Simulation summary

| Formula | Space group | System | Functional | Calculated band gap [eV] | expt. |
|---|---|---|---|---|---|
| K<sub>2</sub>Au<sub>3</sub> | - | (100) thin film, around 7 angstroms thick, outermost gold swapped out for nickel | PBEsol | 0.00 | - |
| TlBiSe<sub>2</sub>(11-20) surface | R-3m | thickness t = 4.3 Å | HSE03 | 2.13 | - |
| LaSc | P4/mmm | - | r2SCAN | 0.00 | - |
| SnGeN<sub>2</sub> | Ima2 | - | HSE06 | 1.32 | - |
| HfZrS<sub>4</sub> | P2<sub>1</sub>/m | - | HSE06 | 1.70 | - |
| AlBN2 | - | (11-20) film, about 7 Å thick (on the ordered crystal's own axes), with Sc for the outermost Al | PBEsol | 2.00 | - |
| AgTe<sub>3</sub> | Im-3m | - | WC | 0.00 | AgTe3 (phase not stated): band gap 0 eV (a metal, no gap) |
| Al2O3 | R-3 | (11-20) surface, 4.8 Å film | HSE06@PBE | 5.13 | bulk Al2O3 (α, R-3c): band gap 8.7 eV (single crystal) |
| VCr<sub>2</sub>Ta<sub>3</sub>C<sub>6</sub> | P3 | - | LDA | 0.00 | - |
| BN | P-6m2 | 2D sheet, N = 3 layers | HSE06@PBE | 5.72 | BN (P-6m2): optical gap 6.1 eV (film, 1 layer, 10 K, deep-UV reflectance and photoluminescence) |
| SnSSe | P6<sub>3</sub>mc | 2D sheet, N = 2 layers | MS2 | 1.08 | SnSSe (alloy, P-3m1): band gap 1.59 eV (nanostructure, diffuse reflectance) |
| BiAsS<sub>2</sub>I<sub>2</sub> | Pmc2<sub>1</sub> | - | PBE+D3 | 1.35 | - |
| AlGa<sub>3</sub>P<sub>4</sub> | P-43m | - | PBE | 1.64 | - |
| fluorite SrF2 | Fm-3m | (110) surface, 12.0 Å film | MS2 | 5.96 | - |
| monoclinic AlGaO<sub>3</sub> | C2/m | - | HSEsol | 5.16 | AlGaO3 (alloy, R-3c): band gap 6.45 eV (film, XPS energy-loss onset) |
| K<sub>2</sub>PdBr<sub>3</sub>Cl | Amm2 | - | HSE06 | 2.55 | - |